When ordered HgS0.5Se0.5 (P3m1) is calculated with PET-OMat-S+D3(BJ) (machine-learned potential), the incompressibility is 51 GPa.

When CuSnZn2O4 (C2/m) is calculated with DFT-PBE, the length of lattice vector a is 11.75 Å, the cell length b is 3.299 Å, the c-axis lattice parameter is 6.310 Å, the crystal density is 5.882 g/cm^3, the avg. NN distance r_NN is 1.956 Å and the conventional-cell β is 119.5 deg.

When Fe3CoPtNi (P3m1) (-1.5% biaxial strain in the (0001) plane) is calculated with PET-OMat-S (machine-learned potential), the strain energy is 6.230 meV/atom and the average in-plane normal stress (+ tensile, − compressive) is -5.586 GPa.

When C (Ia-3) (+1.2% biaxial strain in the (110) plane) is calculated with SCC-DFTB (tight binding), the volume per atom is 5.7 Å³/atom. Experiment gives unstrained C (Fd-3m) a volume of 5.67 Å³/atom (313 K, diffraction).

When Mg5In (P-62m) (+0.8% biaxial strain in the (0001) plane) is calculated with DFT-PBE, the strain perpendicular to the (0001) plane is -0.728 %.

When Cu2ScGaO4 (P-3m1) is calculated with DFT (r2SCAN), the E_f is -2.02 eV per atom.

When ordered Zr0.25Hf0.75Si (Cmc21) (Cmc21 order with 50% unlike pairs) is calculated with MACE-MPA-0 (machine-learned potential), the E_f is -0.86 eV per atom.

When Ba4Zn2AsPBi2 (Cm) (+1.5% biaxial strain in the (001) plane) is calculated with DFT-PBE, the strain energy is 2.193 meV/atom and the average in-plane normal stress (+ tensile, − compressive) is 0.827 GPa.

We ran DFT-PBEsol on L10 NiCu (P4/mmm) and found that its length of lattice vector a is 2.466 Å, its c-axis lattice parameter is 3.550 Å, its crystal density is 9.402 g/cm^3 and its avg. NN distance r_NN is 2.466 Å.

We ran PBE+U on GdNi2GaSi2 (Cmcm) and found that its volume per atom is 15.4 Å³/atom.

When Al5BP6 (P3m1) is calculated with DFT (r2SCAN), the volume per atom is 19.1 Å³/atom.

When ordered MgSe0.75S1.25 (P1) is calculated with DFT (r2SCAN), the volume per atom is 22.1 Å³/atom.

When PbGeSiN4 (I212121) is calculated with TASK, the effective mass of electrons is 0.21 m₀.

We ran RPBE on cubic Ti2C (remark: doubtful: it includes the strain energy of another functional's geometry) and found that its E_f is -0.67 eV per atom.

When Co5Cu (P-6m2) is calculated with DFT (LDA), the net magnetization is 1.28 μB per atom.

We ran SevenNet-l3i5 (machine-learned potential) on NbMoV2O8 (Pmmm) and found that its volume per atom is 11.5 Å³/atom.

When TaMoRuCo (Pmmm) is calculated with PET-OMat-S (machine-learned potential), the incompressibility is 240 GPa.

We ran PBE+U on Li3MgNi4O8 (R-3m) and found that its E_f is -1.67 eV per atom.

When NaBaCeNbO6 (F-43m) is calculated with MACE-MPA-0 (machine-learned potential), the E_f is -2.93 eV per atom.

When La2SSe2 (P-6m2) (-0.5% biaxial strain in the (10-10) plane) is calculated with DFT-PBE (remark: without LO-TO splitting), the ω_max(Γ) is 304 cm-1.

We ran DFT-PBEsol on LuAlTa2O8 (P2) and found that its theoretical electronic band gap is 3.68 eV.

We ran DFT-PBE on ordered Hf0.25Zr0.75O2 (Pmm2) (+1.6% biaxial strain in the (100) plane) and found that its strain energy is 4.087 meV/atom and its average in-plane normal stress (+ tensile, − compressive) is 3.376 GPa.

We ran DFT (LDA) on MoCr2Sn6 (C222) and found that its net magnetization is 0.56 μB per atom.

When Cd2ZnTe3 (I-4m2) is calculated with DFT (LDA), the effective mass of electrons is 0.06 m₀.